Calculated properties

As measured, LaSbOSe2 (P4/nmm) has a band gap of 1.0 eV (powder, diffuse reflectance). With hybrid DFT (HSE06), we obtain for LaSbOSe2 [#129] a calculated band gap of 0.15 eV. With r²SCAN+rVV10 shifted to the HSE06 gap, we obtain for vacancy-ordered double perovskite cesium hafnium bromide [#225] a refractive index at long wavelengths of 1.88, an electronic permittivity of 3.54, a refractive index at 589 nm of 1.93, a Abbe number of 24, an onset of direct absorption at 1 per μm of 4.53 eV and a calculated onset above band gap of 0.15 eV. Calculations on Li2IrO4 [#12] with DFT (r2SCAN) yield a largest spin moment within a sphere of 0.34 μB. With r²SCAN+rVV10, we obtain for Rb6Sn2S7 [P212121] a bulk over shear modulus of 2.18, a longitudinal sound speed of 3.10 km/s, a transverse sound speed of 1.65 km/s, a mean sound speed of 1.85 km/s, a Debye temperature of 172 K and a minimum lattice thermal conductivity of 0.35 W/(m K). Calculations on CsEu2Cl5 [#140] with r²SCAN+rVV10 yield a site moments (Eu) of 6.86 μB. Calculations on Ra2CrUO6 [Fm-3m] with hybrid DFT (HSE06) yield a calculated least direct gap of 3.93 eV. With r²SCAN+rVV10, we obtain for FrCuNpTe3 [#63] an electron effective mass of 4.10 m_e. With r²SCAN shifted to the HSE06 gap, we obtain for Tl2F3 [#12] a calculated onset above band gap of 0.52 eV, an onset of direct absorption at 10 per μm of 3.36 eV, a direct absorption at 589 nm of 0.00 per μm and an efficiency of an ideal solar cell 0.5 μm thick by direct absorption of 4.9 %. With DFT (r2SCAN), we obtain for MgAg4Zn4 [I4/mmm] a resistivity times mean free path along worst axis of 9.93 ×10⁻¹⁶ Ω m². With DFT (r2SCAN), we obtain for YTaCo2Sb2 [Pmn21] an electrons per atom (filled shells, Y 4d) of 2.4, a band centre from the valence band top (filled shells, Y 4d) of -2.13 eV, an electrons per atom (filled shells, Ta 5d) of 4.0, a band centre from the valence band top (filled shells, Ta 5d) of -2.31 eV, an electrons per atom (filled shells, Co 3d) of 8.1 and a band centre from the valence band top (filled shells, Co 3d) of -1.32 eV. Calculations on AuNb4Te8 [R-3m] with r²SCAN+rVV10 yield a plasma frequency of 2.45 eV, a rms Fermi velocity of 3.37 ×10⁵ m/s, a resistivity times mean free path of 29.8 ×10⁻¹⁶ Ω m², a lowest plasma frequency of 1.37 eV, a highest plasma frequency of 2.84 eV and a resistivity times mean free path along best axis of 23.0 ×10⁻¹⁶ Ω m². With DFT (r2SCAN), we obtain for Sc2Ru2C3 [#12] an interband ε2 (0.5 eV) of 64, an interband ε2 (0.75 eV) of 41, an interband ε2 (1 eV) of 33, an interband ε2 (1.25 eV) of 24, an interband ε2 (1.5 eV) of 19 and an interband ε2 (2 eV) of 17. With r²SCAN+U shifted to the HSE06 gap, we obtain for Li3Mn2Cr2O8 [P-1] a refractive index at 589 nm (at 51° from c) of 2.13, a refractive index at 589 nm (at 5° from a) of 2.23 and a refractive index at 589 nm (at 13° from b) of 2.29. With r²SCAN+rVV10, we obtain for Y6PtAs2Te3 [#12] a volume of 26.8 Å³/atom. With hybrid DFT (HSE06), we obtain for C11H10Br2O3 [#4] a calculated least direct gap of 3.32 eV and a calculated band gap with spin-orbit coupling of 3.24 eV. Calculations on C28H36N2O4S2 [#2] with r²SCAN+rVV10 yield a mean Bader basin volume (C) of 8.5 Å³, a mean Bader basin volume (H) of 6.6 Å³, a mean Bader basin volume (O) of 17.8 Å³, a mean Bader basin volume (N) of 11.1 Å³ and a mean Bader basin volume (S) of 22.8 Å³. With DFT (r2SCAN), we obtain for Zr2Mo [#12] a unscreened plasma energy of free electrons of 4.50 eV, a least unscreened plasma energy over polarisations of 3.54 eV, a lowest plasmon of 12.82 eV, a sunlight absorbed by an opaque piece of 40 %, a daylight through a 10 nm film of 19 % and a width of hyperbolic range of 0.00 eV. Calculations on La2Ge2Te [#166] with r²SCAN+rVV10 yield a mean Bader charge (La) of 1.51 e, a mean Bader charge (Ge) of -0.85 e and a mean Bader charge (Te) of -1.31 e. With DFT (r2SCAN), we obtain for LaRhPdSb2 [#129] a wavelength (dip in reflectance) of 620 nm and a reflectance (dip in reflectance) of 39 %. With DFT (r2SCAN), we obtain for V2PdN [R3m] a field gradient Vzz (N) of 0.14 ×10²¹ V/m², a field gradient's asymmetry (N) of 0.00, a quadrupole coupling size (N) of 0.071 MHz and a highest NQR line (N) of 0.054 MHz. With r²SCAN+U, we obtain for CuMg14MnO16 [#47] a mean Bader basin volume (Cu) of 9.2 Å³, a mean Bader basin volume (Mg) of 4.5 Å³, a mean Bader basin volume (Mn) of 8.5 Å³ and a mean Bader basin volume (O) of 13.8 Å³. Calculations on Y2ScRhAl3Ge2 [Amm2] with DFT (r2SCAN) yield a reflectance (450 nm) of 51 %, a reflectance (550 nm) of 48 %, a reflectance (633 nm) of 49 % and a reflectance (650 nm) of 48 %. With DFT (r2SCAN), we obtain for LaNi5As2 [#71] an elastic constant (C44) of 27.9 GPa, an elastic constant (C55) of 67.6 GPa and an elastic constant (C66) of 42.5 GPa. With DFT (r2SCAN), we obtain for Ca2Ag3Au2 [#12] (remark: metallic, and in good metals electrons carry most of the heat) a bulk over shear modulus of 3.20, a longitudinal sound speed of 3.29 km/s, a transverse sound speed of 1.55 km/s, a mean sound speed of 1.74 km/s, a Debye temperature of 186 K and a minimum lattice thermal conductivity of 0.46 W/(m K). With r²SCAN+rVV10, we obtain for Fr2TlSbBr6 [#225] a nearest neighbours (Sb–Br) of 2.78 Å, a nearest neighbours (Tl–Br) of 3.07 Å and a nearest neighbours (Fr–Br) of 4.14 Å. With DFT (r2SCAN), we obtain for NiAg2Zn3 [#65] a mean Bader basin volume (Ni) of 13.1 Å³, a mean Bader basin volume (Ag) of 17.3 Å³ and a mean Bader basin volume (Zn) of 12.5 Å³. With DFT (r2SCAN), we obtain for PbBeSi2O6 [#15] a distance to the next valence band of 0.00 eV. With DFT (r2SCAN), we obtain for MnPd15Au4 [#123] a nearest neighbours (Mn–Pd) of 2.74 Å, a nearest neighbours (Pd–Pd) of 2.74 Å and a nearest neighbours (Pd–Au) of 2.79 Å. Calculations on ordered CaAs0.5P0.5 [#156] with r²SCAN+rVV10 yield an energy above hull of 38 meV/atom, a cohesive energy of 4.01 eV/atom and a density of 3.10 g/cm³. With DFT (r2SCAN), we obtain for K2NaPaO4 [#10] an electrons per atom (filled shells, O 2p) of 4.9 and a band centre from the valence band top (filled shells, O 2p) of -1.68 eV. Calculations on LaMoO4 [#125] with r²SCAN+U yield an electrons per atom (filled shells, La 5d) of 1.1, a band centre from the valence band top (filled shells, La 5d) of -5.00 eV, an electrons per atom (filled shells, La 4f) of 0.2, a band centre from the valence band top (filled shells, La 4f) of -3.98 eV, an electrons per atom (filled shells, Mo 4d) of 3.5 and a band centre from the valence band top (filled shells, Mo 4d) of -5.40 eV. With r²SCAN+rVV10, we obtain for C20H14MnO10 [P-1] an electrons per atom (filled shells, O 2p) of 4.5 and a band centre from the valence band top (filled shells, O 2p) of -5.56 eV.